First-principles data

crystal & symmetry & observed & functional & result \\
\hline
monoclinic Sc$_2$IrO$_5$ & C2/c & - & HSE06 & calculated E$_g$ (direct) 1.67 eV; density 6.45 g/cm^3 \\
monoclinic Li$_6$Mn$_2$ON$_2$S & Pc & - & HSE06 & calculated E$_g$ (direct) 1.43 eV \\
orthorhombic KCuCl$_3$ (potassium trichlorocuprate(II)) & Ibam & - & r2SCAN+U & calculated E$_g$ (direct) 0.76 eV \\
FeCr2O4 & I41/amd & FeCr2O4 (Fddd): band gap 2.5 eV (single crystal, 10 K, optical conductivity onset from reflectivity) & r2SCAN+U+rVV10 & calculated E$_g$ (direct) 1.92 eV \\
rhombohedral Th$_2$ScCPO$_2$ & R3m & - & HSE06 & calculated E$_g$ (direct) 1.50 eV \\
NiN2O2F4 & Pnnm & - & HSE06 & calculated E$_g$ (direct) 2.65 eV \\
TlFeO(CO₃) & P6̄2m & - & r2SCAN+U & calculated E$_g$ (direct) 2.17 eV \\
MgMn3O4 & P-43m & - & HSE06 & calculated E$_g$ (direct) 2.33 eV \\